First-principles data

- (1 0 0)-oriented NbNO surface in #109, 3.9 Å thin film: HSE06@PBE theoretical bandgap energy 3.29 eV [observed: NbNO (P21/c): band gap = 2.3 eV (film, 40 nm, (100) face, absorption edge from transmittance and reflectance)]
- InTe, two-dimensional structure: PBE electron affinity 4.03 eV
- Zr3MoC4 in C2/m, Sc substituting for Zr (site 2 of 2), 16.7% Sc: PBEsol density of states within about 0.4 eV of the Fermi energy 0.294 states/eV per atom
- Be2KBO3F2 in #155, point defect N_{O}, 1/12 substitution: PBE theoretical widest gap in the density of states around EF 3.948 eV, theoretical energy gap between occupied and unoccupied states 1.565 eV [observed: undoped Be2KBO3F2 (R32): optical gap = 8.45 eV (UV absorption edge)]
- NiPdGe2, film, in (100) orientation,, thickness t ≈ 9 Å (ordered-cell indices): PBE density of states within about 0.2 eV of the Fermi energy 0.501 states/eV per atom
- (0 0 1)-oriented MoGe surface in #198, 9.9 Å thin film: PBE (remark: doubtful: it includes the strain energy of another functional's geometry) surface energy σ 1.69 J/m²
- (0001)-oriented SnO2 surface in #152, 10.4 Å thin film: HSE06@PBE ionization energy 8.74 eV [observed: SnO2 (P42/mnm): ionisation energy = 7.9 eV]
- 6R-PbI2 in #166, two-dimensional structure, thickness 1 layer: LDA ionization energy 6.64 eV
- (11-20)-oriented NbHfC2 surface in #187, 8.0 Å thin film: r2SCAN surface energy σ 3.50 J/m²
- In4Se3S in Pm: r2SCAN+D3(BJ) harmonic mean of the directional hole effective masses 0.252 m_e
- (1 0 0)-oriented HfO2 surface in #137, 3.6 Å thin film: PBEsol ionization energy 6.10 eV
- Pb3S2Se in #139, point defect I_{Se}, 1/5 substitution: PBEsol theoretical widest gap in the density of states around EF 0.260 eV, theoretical energy gap between occupied and unoccupied states 0.000 eV
- MoSeTe in #187, point defect As_{Se}, 1/8 substitution: rev-vdW-DF2 substitutional energy 1.15 eV
- Ga2InAlSb3As in #6: HSE06 (remark: doubtful: it includes the strain energy of another functional's geometry) excess enthalpy over a mechanical mixture of Pm AlInGa2Sb4 and Pm AlInGa2As4 32.28 meV atom⁻¹
- Bi3Na4SbSe8 in #166: MACE-MPA-0 (machine-learned potential) mean atomic volume 27.3 A^3/atom
- EuMnCoAs2 in I-4m2, (100) surface, 5.9 Å film: PBEsol maximum spin magnetic moment on a single atom 6.799 Bohr magnetons